DFT results

According to DFT-PBEsol, Ru substituting for Ti in Cs2TlTiCl6 in Fm-3m (1 in 4) has a largest local magnetic moment (spin contribution) of 0.619 Bohr magnetons.
According to DFT-PBEsol, the (001) facet of Ga2Ta3N in P4132, No. 213 (5.2 Å thin film) has a γ_surf of 2.48 J m⁻².
According to DFT-HSE06, the (010) facet of Sn2Ni3CuAu in Cm, No. 8 (7.8 Å thin film) has a calculated E_g of 0.00 eV.
At the DFT-r2SCAN level, RhRu in P-3m1, No. 164 shows an a-axis lattice constant of 2.708 angstrom and a c of 17.23 angstrom.
At the DFT (LDA) level, substitutional lead on the boron site in Mg3BN3 in P4/mmm, No. 123 (1 out of 8) (remark: doubtful: it includes the strain energy of another functional's geometry) shows a substitution energy of 6.75 eV.
At the DFT-r2SCAN level, Sc substituting for Ta in Zr2TaMoC4 in P1 (1 in 4) shows a substitution energy of -0.48 eV.
At the HSEsol level, the (100) facet of Ru2ScKO6 in Imm2, No. 44 (5.6 Å thin film) shows a calculated E_g of 1.44 eV.
At the DFT-r2SCAN level, the (10-10) facet of Ga6P5As in P31m, No. 157 (17.4 Å thin film) shows an ionisation energy of 5.40 eV.
According to vdW-DF2, perovskite CrInO3 (remark: not the ground state) has a largest local magnetic moment (spin contribution) of 2.760 Bohr magnetons. In the lab, CrInO3 (Pnma) shows an ordered moment of 2.5 μB (for Cr, at 1.5 K, by neutron diffraction, on a polycrystal).
At the optPBE-vdW level, Ni substituting for Pd in SrMg4Pd2 in P42/mnm (1 in 8) shows a DOS within ~0.4 eV of E_F of 0.440 states/eV per atom.
At the rVV10 level, substitutional zirconium on the yttrium site in SnYSe2O in Cmme, No. 67 (1 out of 6) (remark: doubtful) shows a substitution energy of 0.21 eV.
According to DFT-PBEsol, a neutral indium vacancy (site 1 of 3) in BiIn5Mg2 in Pbam, No. 55 (pure-element reservoirs, 32-atom supercell) has a ΔE_f of 0.39 eV.